Computed values

Formula & Symmetry & System & Theory & Result & experiment \\
\hline
Ta4Pd & Fmmm & - & DFT (r2SCAN) & a-axis length 3.414 Å; lattice constant b 4.546 Å; c-axis lattice parameter 22.32 Å; density 15.91 g/cm³; mean nearest-neighbour distance 2.779 Å & - \\
Mg4ZnCdS6 & C2/m & - & DFT (r2SCAN) & a-axis length 19.18 Å; lattice constant b 3.698 Å; c-axis lattice parameter 6.415 Å; density 3.618 g/cm³; mean nearest-neighbour distance 2.596 Å; angle β between the conventional lattice vectors a and c 109.5 deg & - \\
silver(I) nitrate & No. 161 & - & DFT (PBEsol) & a-axis length 5.096 Å; c-axis lattice parameter 17.09 Å; density 4.404 g/cm³; mean nearest-neighbour distance 1.492 Å & a = 5.16, c = 16.58 Å (diffraction structure determination); AgNO3 (Pbca): density 4.352 g/cm³ (292 K) \\
Co$_3$Si & No. 221 & -0.75% biaxial strain in the (111) plane & DFT (r2SCAN) & a-axis length 3.504 Å; density 7.910 g/cm³; mean nearest-neighbour distance 2.468 Å; minimum first-shell coordination distance d$_{min}$ of Co 2.468 Å; d$_{max}$ from Co to its first coordination shell 2.487 Å; (111) out-of-plane strain 0.361 % & - \\
CsRbLi4BiSb & Pmm2 & - & hybrid DFT (HSE06) & a-axis length 4.834 Å; lattice constant b 7.529 Å; c-axis lattice parameter 6.948 Å; density 3.789 g/cm³; mean nearest-neighbour distance 3.002 Å; minimum first-shell coordination distance d$_{min}$ of Rb 3.595 Å & - \\
Al3As2Sb & Imm2 & +3% biaxial strain in the (010) plane & DFT (r2SCAN) & a-axis length 4.257 Å; lattice constant b 12.21 Å; c-axis lattice parameter 6.015 Å; density 3.745 g/cm³; mean nearest-neighbour distance 2.518 Å; minimum first-shell coordination distance d$_{min}$ of Sb 2.680 Å & - \\
AsIn$_4$NPSb & No. 8 & -0.75% uniaxial strain along [010] & DFT (r2SCAN) & a-axis length 13.73 Å; lattice constant b 4.119 Å; c-axis lattice parameter 7.266 Å; density 5.759 g/cm³; mean nearest-neighbour distance 2.419 Å; minimum first-shell coordination distance d$_{min}$ of P 2.543 Å & - \\
InLuScZn & No. 139 & -3% biaxial strain in the (110) plane & DFT (r2SCAN) & a-axis length 4.952 Å; c-axis lattice parameter 13.76 Å; density 7.897 g/cm³; mean nearest-neighbour distance 2.970 Å; minimum first-shell coordination distance d$_{min}$ of In 3.070 Å; d$_{max}$ from In to its first coordination shell 3.624 Å & - \\